Hg3ZrS2Cl6 (P21/c): calculated and measured properties

Volume
- expt.: 26.16 Å³/atom (diffraction)
- calculated, HSE06+D3: 25.59 Å³/atom
- calculated, r²SCAN+rVV10: 25.9 Å³/atom